Simulation summary

crystal; space group; experimental value; method; result
Ca5Mn3As2F10; No. 8; -; r2SCAN+U; calculated minimum direct band gap 1.32 eV
Cu3PSe2S2; No. 31; -; r2SCANh; volume per atom 18.7 A^3/atom
RbAs4O6F; No. 1; -; rev-vdW-DF2; E_f -1.48 eV per atom
NaLiCo3S4; No. 156; -; r2SCAN+rVV10; calculated minimum direct band gap 0.89 eV
V5Co2B12; No. 71; -; r2SCAN; E_f -0.68 eV per atom
Cu2InGaTe4; I-4; -; r2SCAN; K0 52 GPa
Ag3AsO4; No. 218; density = 6.657 g/cm³; r2SCAN; "calculated density 6.64 g cm⁻³; decomposition energy ΔEd (compound minus competing phases) 9 meV atom⁻¹; cohesive energy of the solid 3.60 eV per atom"
EuIrSn2; No. 63; -; LDA; "site magnetic moment (max.) 6.64 μ_B; Js 0.00 T; magnitude of the spin polarisation P at the Fermi energy 0.0 %; energy change from FM to the most stable non-FM ordering -2 meV per magnetic atom"
Be2NbN3; No. 178; -; r2SCAN; total magnetic moment per atom 0.00 μ_B/atom
monoclinic SrC2; -; SrC2 (tetragonal, I4/mmm): formation enthalpy = -84.5 kJ/mol (298 K); r2SCAN; E_f -0.14 eV per atom
LiMnN; No. 216; -; PBE; total magnetic moment per atom 0.00 μ_B/atom
MnPtBi; No. 216; -; r2SCAN+rVV10; "site magnetic moment (max.) 4.22 μ_B; Js 0.77 T; magnitude of the spin polarisation P at the Fermi energy 24 %; energy change from FM to the most stable non-FM ordering 98 meV per magnetic atom"
CaHf3Se6Cl2; No. 166; -; r2SCAN+rVV10; total magnetic moment per atom 0.00 μ_B/atom
HfGa4; No. 129; -; PBE; "G-modulus 49 GPa; Young's modulus E 124 GPa"
BiSbIBr; No. 12; -; HSE06; calculated minimum direct band gap 1.18 eV
CrS; Fm-3m; CrS (P63/mmc): volume = 14.81 Å³/atom (diffraction); r2SCAN+rVV10; volume per atom 15.9 A^3/atom